{"compound": "Sn3Pb2Si3", "space_group": "Amm2", "method": "HSE", "wavenumber of the lowest-lying optical phonon at the Brillouin zone centre (negative if imaginary) [cm-1]": 24.81}
{"compound": "Hg4Cu4As3P", "space_group": "I4mm", "method": "r²SCAN", "E_f [eV/atom]": 0.15}
{"compound": "MgMoN2", "space_group": "P63/mmc", "system": "+2% uniaxial strain along [0001], other dimensions held", "method": "r²SCAN", "mean distance to the closest neighbouring atom [Å]": 2.138, "min. N–1NN distance [Å]": 2.126, "distance from N to its farthest first-shell neighbor [Å]": 2.175}
{"compound": "Bi2O2Se", "space_group": "I4/mmm", "system": "at 2.5 GPa", "method": "HSE", "cell volume per atom [Å^3/atom]": 17.9, "experiment": "Bi2O2Se (I4/mmm) at ambient pressure: volume = 18.49 Å³/atom (diffraction)"}
{"compound": "ZnTe", "space_group": "No. 181", "system": "+0.75% [0001] uniaxial strain", "method": "Stillinger-Weber (force field)", "remark": "doubtful: it relaxed to a cell whose proportions differ from the given one's by over 8%; without LO-TO splitting", "highest optical phonon frequency at Γ [cm-1]": 237, "experiment": "unstrained ZnTe (zinc blende, F-43m): highest zone-centre phonon = 177 cm⁻¹ (single crystal, 300 K, off-resonance Raman)"}
{"compound": "In3Ga2P2Sb3", "space_group": "R3m", "method": "B3PW91", "remark": "doubtful: the run may have ended in a false, metastable or unconverged electronic or spin state", "calculated band gap [eV]": 0.43}
{"compound": "RbCuO₂", "space_group": "No. 63", "system": "at the lattice parameters of CsCuO₂", "method": "TM", "calculated lowest direct band-gap energy E_dir [eV]": 1.450}
{"compound": "Nb₃Ga", "space_group": "No. 59", "method": "r²SCAN", "cell volume per atom [Å^3/atom]": 17.3, "experiment": "Nb3Ga (Pm-3n): volume = 17.21 Å³/atom (diffraction)"}